Simulation summary

MACE-MPA-0 (machine-learned potential) run on ordered ScIn₀.₅Ga₀.₅Se₃ (R3, rhombohedral) finished: shear modulus (Hill average) = 17.91 GPa, Young's modulus (Hill average) = 48.66 GPa, elastic constant C11 = 89.17 GPa, elastic constant C12 = 51.41 GPa, elastic constant C13 = 40.21 GPa, elastic constant C33 = 77.14 GPa
PET-OMAD-S (machine-learned potential) run on h-scandium nitride finished: shear modulus (Hill average) = 77.08 GPa, Young's modulus (Hill average) = 199.8 GPa, Poisson's ratio (Hill average) = 0.296
PBE+D3(BJ) run on 1T-hafnium disulfide finished: shear modulus (Hill average) = 28.68 GPa, Young's modulus (Hill average) = 69.46 GPa, elastic constant C11 = 146.5 GPa, elastic constant C12 = 27.14 GPa, elastic constant C13 = 8.30 GPa
PET-MAD-S 1.6+D3(BJ) (machine-learned potential) run on tetragonal hafnium oxide finished: shear modulus (Hill average) = 70.09 GPa, Young's modulus (Hill average) = 188.6 GPa, elastic constant C11 = 405.0 GPa, elastic constant C12 = 238.2 GPa, elastic constant C13 = 66.79 GPa, elastic constant C33 = 331.9 GPa; vs expt.: HfO2 (P21/c): shear modulus 109.2 GPa (powder, sonic resonance at room temperature); HfO2 (monoclinic, P21/c): Young's modulus 240 GPa (298 K)
PET-MAD-S 1.6 (machine-learned potential) run on HfW2MoN4 (P-3m1) finished: shear modulus (Hill average) = 188.9 GPa, Young's modulus (Hill average) = 471.6 GPa, elastic constant C11 = 484.8 GPa, elastic constant C12 = 201.2 GPa, elastic constant C13 = 206.4 GPa, elastic constant C33 = 635.6 GPa
PET-MAD-S 1.6 (machine-learned potential) run on Pt2Cd3Sn (R3m) finished: shear modulus (Hill average) = 16.62 GPa, Young's modulus (Hill average) = 47.09 GPa, elastic constant C11 = 117.2 GPa, elastic constant C12 = 84.50 GPa, elastic constant C13 = 82.26 GPa, elastic constant C33 = 114.7 GPa
SevenNet-0 (machine-learned potential) run on PbSrTi2O6 (Pmm2) finished: shear modulus (Hill average) = 37.81 GPa, Young's modulus (Hill average) = 92.30 GPa, Poisson's ratio (Hill average) = 0.221, longitudinal speed of sound in a polycrystal = 4.282 km/s, transverse speed of sound in a polycrystal = 2.563 km/s, elastic Debye temperature = 350.0 K
MACE-MPA-0 (machine-learned potential) run on CoPd3Ge2Si2 (Pm) finished: shear modulus (Hill average) = 54.89 GPa, Young's modulus (Hill average) = 145.4 GPa, Poisson's ratio (Hill average) = 0.324, longitudinal speed of sound in a polycrystal = 5.078 km/s, transverse speed of sound in a polycrystal = 2.590 km/s, elastic Debye temperature = 352.6 K
DFT-PBE run on ScAlGa2N4 (Pm) finished: shear modulus (Hill average) = 78.02 GPa, Young's modulus (Hill average) = 202.1 GPa
PET-MAD-S 1.6 (machine-learned potential) run on K₆HgTe₄ (P6₃mc, hexagonal) finished: shear modulus (Hill average) = 6.81 GPa, Young's modulus (Hill average) = 17.75 GPa, elastic constant C11 = 29.56 GPa, elastic constant C12 = 14.48 GPa, elastic constant C13 = 11.24 GPa, elastic constant C33 = 14.53 GPa
PET-OMAD-S (machine-learned potential) run on CuAu-ordered InGaP2 (P-4m2) finished: shear modulus (Hill average) = 34.33 GPa, Young's modulus (Hill average) = 88.64 GPa, elastic constant C11 = 124.1 GPa, elastic constant C12 = 32.09 GPa, elastic constant C13 = 54.88 GPa, elastic constant C33 = 104.6 GPa
DFT (LDA) run on Na₃BiO₄ (I-42m, tetragonal) finished: shear modulus (Hill average) = 12.65 GPa, Young's modulus (Hill average) = 35.04 GPa, elastic constant C11 = 56.00 GPa, elastic constant C12 = 48.61 GPa, elastic constant C13 = 47.59 GPa
MACE-MPA-0 (machine-learned potential) run on MgSnN2 (R3m) finished: shear modulus (Hill average) = 56.62 GPa, Young's modulus (Hill average) = 148.2 GPa, elastic constant C11 = 219.8 GPa, elastic constant C12 = 91.65 GPa, elastic constant C13 = 70.16 GPa, elastic constant C33 = 258.3 GPa
MACE-MPA-0 (machine-learned potential) run on Sr₃TiO₅ (I4/mcm, tetragonal) finished: shear modulus (Hill average) = 36.84 GPa, Young's modulus (Hill average) = 94.40 GPa, elastic constant C11 = 115.1 GPa, elastic constant C12 = 34.27 GPa, elastic constant C13 = 53.87 GPa, elastic constant C33 = 143.1 GPa
PET-OMat-S (machine-learned potential) run on MnCo2Ge (Fm-3m) finished: shear modulus (Hill average) = 89.85 GPa, Young's modulus (Hill average) = 234.5 GPa, elastic constant C11 = 270.6 GPa, elastic constant C12 = 165.5 GPa, elastic constant C44 = 128.7 GPa, Poisson's ratio (Hill average) = 0.305
PET-MAD-S 1.6 (machine-learned potential) run on ordered ZnS₀.₁Se₀.₈Te₀.₁ (Cm, monoclinic) finished: shear modulus (Hill average) = 29.69 GPa, Young's modulus (Hill average) = 76.48 GPa, Poisson's ratio (Hill average) = 0.288, longitudinal speed of sound in a polycrystal = 4.364 km/s, transverse speed of sound in a polycrystal = 2.382 km/s, elastic Debye temperature = 278.4 K
GFN1-xTB (tight binding) run on B₅NP₄ (R3m, rhombohedral) finished: shear modulus (Hill average) = 129.3 GPa, Young's modulus (Hill average) = 314.5 GPa, elastic constant C11 = 344.7 GPa, elastic constant C12 = 116.2 GPa, elastic constant C13 = 77.21 GPa, elastic constant C33 = 435.5 GPa
PET-OMAD-S (machine-learned potential) run on ordered Cd₀.₂Mg₀.₈S (R3m, rhombohedral) finished: shear modulus (Hill average) = 16.82 GPa, Young's modulus (Hill average) = 45.90 GPa, elastic constant C11 = 80.41 GPa, elastic constant C12 = 48.69 GPa, elastic constant C13 = 41.18 GPa, elastic constant C33 = 86.09 GPa
PET-OMAD-S (machine-learned potential) run on Ga₂NAs (P-4m2, tetragonal) finished: shear modulus (Hill average) = 60.51 GPa, Young's modulus (Hill average) = 152.0 GPa, elastic constant C11 = 211.5 GPa, elastic constant C12 = 35.08 GPa, elastic constant C13 = 66.15 GPa, elastic constant C33 = 176.3 GPa
PET-OMat-S (machine-learned potential) run on ZrNiH₂ (Cmmm, orthorhombic) finished: shear modulus (Hill average) = 51.58 GPa, Young's modulus (Hill average) = 138.1 GPa, Poisson's ratio (Hill average) = 0.339, longitudinal speed of sound in a polycrystal = 5.477 km/s, transverse speed of sound in a polycrystal = 2.705 km/s, elastic Debye temperature = 435.5 K
PET-OMat-S (machine-learned potential) run on Zn₂AsBr (R3m, rhombohedral) (remark: doubtful: it relaxed to a cell whose proportions differ from the given one's by over 8%) finished: shear modulus (Hill average) = 15.50 GPa, Young's modulus (Hill average) = 38.31 GPa, elastic constant C11 = 70.80 GPa, elastic constant C12 = 34.66 GPa, elastic constant C13 = 5.06 GPa, elastic constant C33 = 26.30 GPa
DFT (LDA) run on Si3As4 (P-43m), on the lattice of Ge3As4 finished: shear modulus (Hill average) = 37.05 GPa, Young's modulus (Hill average) = 89.33 GPa, elastic constant C11 = 88.09 GPa, elastic constant C12 = 31.80 GPa, elastic constant C44 = 44.53 GPa
MACE-MPA-0 (machine-learned potential) run on Co₃PdSi₄ (R3, rhombohedral) finished: shear modulus (Hill average) = 90.13 GPa, Young's modulus (Hill average) = 238.3 GPa, elastic constant C11 = 346.9 GPa, elastic constant C12 = 160.6 GPa, elastic constant C13 = 156.7 GPa, elastic constant C33 = 369.6 GPa
Stillinger-Weber (force field) run on Cd2Hg3S3Se2 (R3m) finished: shear modulus (Hill average) = 27.14 GPa, Young's modulus (Hill average) = 70.60 GPa, elastic constant C11 = 97.51 GPa, elastic constant C12 = 40.70 GPa, elastic constant C13 = 37.92 GPa, elastic constant C33 = 102.9 GPa